GGA-PBEsol run on Zn5Mg3B in P-62m finished: cell volume per atom = 15.2 Å3/atom
r2SCAN+rVV10 run on WO2Cl2 in Fmm2 finished: cell volume per atom = 20.6 Å3/atom
r²SCAN run on Cs2Na3C2N7 in Fmm2 finished: cell volume per atom = 16.4 Å3/atom
r²SCAN run on PtCaAs in P-6m2 finished: cell volume per atom = 21.3 Å3/atom
r²SCAN run on CuLi2P in P63/mmc finished: cell volume per atom = 13.4 Å3/atom [observed: volume = 13.67 Å³/atom (150 K, diffraction)]
r²SCAN run on Sc2NCl in R-3m finished: cell volume per atom = 15.0 Å3/atom
r2SCAN+rVV10 run on PbSe6Br2 in C2/m finished: cell volume per atom = 30.5 Å3/atom
r²SCAN run on InHg2Ag in P4/mmm finished: cell volume per atom = 22.5 Å3/atom